Calculated properties

1. NiS4Sc2 (C2/m): r²SCAN+rVV10 (remark: not the ground state) computed band gap 1.26 eV
2. BaCuSn3 (I4mm), under biaxial strain of -1% in the (100) plane: DFT (PBEsol) lowest optical phonon at the zone centre (negative if imaginary) 65.64 cm⁻¹
3. MgSb2O6 (P-31m): HSE06 hybrid DFT (remark: doubtful: two programs disagree under PBEsol) energy of formation -1.72 eV per atom [observed: MgSb2O6 (bystromite (tetragonal), P42/mnm): formation enthalpy = -1743 kJ/mol (powder, 298.15 K, high-temperature oxide melt solution calorimetry)]
4. Al2In3P2Sb3 (R3m): HSE06 hybrid DFT (remark: doubtful: the gap is so narrow that the bands may be inverted) mean electron mass 0.09 electron masses
5. Hf2Se6Ti (R-3): DFT-LDA (remark: doubtful: it includes the strain energy of another functional's geometry) energy of formation -1.24 eV per atom
6. vanadium diselenide (Pbca): PBEsol+DMFT computed band gap 0.00 eV
7. Mo5Nb2Ta (I4/mmm), under biaxial strain of -1.5% in the (001) plane: HSE06 hybrid DFT volume 15.9 Å³ per atom
8. CoNi7Ti4 (P2/m): EAM (force field) elastic Debye temperature 436.9 K
9. InNSc2 (P6_3/mmc): r2SCAN meta-GGA density of states within about 0.2 eV of the Fermi level 0.512 states/eV per atom
10. Sn2Ge2SSe3 (R3m): DFT (PBEsol) (remark: doubtful: it relaxed to a cell whose proportions differ from the given one's by over 8%) lowest optical phonon at the zone centre (negative if imaginary) 22.82 cm⁻¹
11. magnesium selenate (I-4): r2SCAN meta-GGA volume 18.5 Å³ per atom
12. NbCu5 (F-43m), at 6 GPa: PET-OMat-S (machine-learned potential) (remark: without LO-TO splitting) top optical phonon 406 cm⁻¹
13. CuPt2Zr (I4/mmm): SevenNet-0 (machine-learned potential) volume 16.1 Å³ per atom
14. magnesium sulphide (P3m1): HSE06 hybrid DFT computed band gap 4.53 eV
15. InPt2Sc3 (P4/mmm): MS1 density of states within about 0.2 eV of the Fermi level 0.545 states/eV per atom
16. strontium thioaluminate (I422): r2SCAN meta-GGA volume 23.6 Å³ per atom